Crystal	Space group	Case	Theory	Remark	Result	experimental value
WBeN2	P63mc, #186	-	r2SCAN	-	calculated density 10.35 g/cm^3; ΔE vs. competing phases -94 meV/atom; cohesive energy Ec 6.25 eV per atom	-
YScAu2	Fm-3m	-	r²SCAN+rVV10	-	volume 21.0 A^3/atom	-
Ni5Mn4Sb4	P-4m2, #115	-	r2SCAN	-	largest local moment 3.94 μ_B; saturation magnetic polarisation Js 0.94 T; magnitude of the spin polarisation P at the Fermi energy 8 %; E(lowest non-FM order) − E(FM) 72 meV per magnetic atom	-
Ti2ZrGe	Cmcm, #63	-	r2SCAN	-	total magnetic moment per atom 0.00 μB per atom	-
Ir2OsRe	Pmma, #51	spin polarisation off	r2SCAN	-	volume 14.2 A^3/atom	-
BiAgBa	P4/nmm, #129	(001) slab	r²SCAN+rVV10	-	surface energy γ 0.38 J m-2	-
BiCa2Na3O6	Fddd, #70	(102) slab	r²SCAN+rVV10	may be polar	surface energy γ 1.14 J m-2	-
SnBaPoO6	P312, #149	-	r²SCAN+rVV10	-	volume 16.5 A^3/atom	-
Ti2CH2	P-3m1, #164	-	r2SCAN	-	ΔHf -0.84 eV per atom	-
CdI2-type germanium diiodide	P-3m1, #164	-	optB86b-vdW	-	volume 35.5 A^3/atom	GeI2 (P-6m2): volume = 32.94 Å³/atom (diffraction)
Sb-doped CdTe (10^16.65 cm⁻³) grown at 1000 °C with an anion share of 0.2	-	-	r²SCAN	-	log₁₀ of the valence-band hole concentration in cm⁻³ 17.65; log10 of the compensating charge density in cm⁻³ 15.76; supersaturation of the dopant -1.13 eV	-
MgHg	Pm-3m	(221) surface	r2SCAN	-	surface energy γ 0.66 J m-2	-
Li/Cd co-doped CuI (Li: 10^15.1 cm⁻³, Cd: 10^15 cm⁻³, growth temperature: 100 °C, anion share: 0.85)	-	-	HSE (33% exact exchange) defect energies with mass action	-	log₁₀ of the valence-band hole concentration in cm⁻³ 20.09; log₁₀(solubility/cm⁻³) 19.69; supersaturation of the dopant -0.0653 eV	-
BeAu	Pm-3m, #221	-	PBE	-	calculated density 13.16 g/cm^3; ΔE vs. competing phases 24 meV/atom; cohesive energy Ec 3.51 eV per atom; DOS(EF) 0.24 per eV per atom	-
Sc4Si3Te5	P-42m, #111	-	the learned potential PET-MAD, at its own relaxed structure and not DFT's	-	mean atomic volume of the MLFF-optimized structure 22.43 A^3/atom; formation energy from a machine learning potential at its own optimized geometries -0.910 eV per atom; formation energy with respect to competing phases, with relaxations and energies from the same ML interatomic potential 201 meV/atom	-
ε-Hf3N2	-	(01-18) slab	r2SCAN	-	work function 2.75 eV	-